DFT results

crystal & symmetry & case & method & remark & theoretical band gap [eV] & experimental value \\
\hline
CsAcSeTe & R3m & - & DSH & - & 3.4 & - \\
BiPbF5 & No. 15 & - & HSE06 & - & 4.7 & - \\
Mg4KSb3 & No. 123 & - & LC-ωPBE & - & 5.1 & - \\
β-InSe & P63/mmc & +2% uniaxial strain along [1-100], other dimensions held & DD-r2SCANH & - & 1.5 & InSe (P63/mmc): band gap 1.34 eV (as the energy of the lowest free exciton, at 17 K, by optical absorption, on a single crystal) \\
HgZn2CdSTe3 & No. 38 & - & GW (G0W0@r2SCAN) & - & 0.9 & - \\
Cd3STe2 & No. 186 & - & mTASK & - & 1.6 & - \\
ruthenium diselenide & No. 136 & - & PBEsol & - & 0.0 & RuSe2 (Pa-3): band gap 0.9 eV \\
famatinite-type Cu3AsSe4 & - & uniaxially strained by +1.6% along [001], zero transverse strain & HISS & doubtful & 0.9 & unstrained Cu3AsSe4 (I-42m): band gap 0.88 eV (298 K) \\
Mg2TiO4 & C2/m & on the lattice of Mg2HfO4 & HSE06 & - & 4.1 & - \\
ZnRhPtTi & No. 119 & same cell size and shape as TiPtNiZn & mBEEF & - & 0.0 & - \\
Al2CO & R-3m & +2.25% biaxial strain in the (10-10) plane & GW (G0W0@r2SCAN) & - & 1.8 & - \\
Pb5SrTe6 & No. 12 & at a pressure of 4.5 GPa & RS-DDH & - & 1.2 & - \\
HgSbAs & R3m & - & HSE06 & - & 0.0 & - \\
Pt2Hf2Se7Te & No. 156 & at a pressure of 8 GPa & HSE06 & - & 0.0 & - \\
clinosafflorite (cobalt diarsenide) & - & -1% [010] uniaxial strain & HSE06 & - & 0.3 & unstrained CoAs2 (P21/c): band gap 0.35 eV (thermal gap, approximate) \\
AlSc3N4 & No. 221 & at a pressure of 10 GPa & HSE06 & - & 1.3 & - \\
AlInSc2N4 & No. 12 & -1.6% [100] uniaxial strain & rSCAN & - & 1.9 & - \\
La4Lu & R-3m & at 2 GPa & optB88-vdW & - & 0.0 & - \\
La4N2S2Se & C2/m & - & HSE06 & - & 2.2 & - \\
Nb2Ta2Hf & No. 12 & same cell size and shape as TiTa2Nb2 & HSE06 & - & 0.0 & - \\
beta-tin(IV) nitride & No. 176 & - & HSE06 & - & 1.4 & Sn3N4 (Fd-3m): band gap 1.6 eV (powder, soft X-ray absorption and emission spectroscopy) \\
AuNb2 & No. 140 & - & mTASK & - & 0.0 & - \\
Sn2GaTi6 & No. 189 & - & r²SCAN & - & 0.0 & - \\
Bi2CaBaO4I2 & No. 38 & under biaxial strain of +2% in the (001) plane & r²SCAN & - & 3.2 & - \\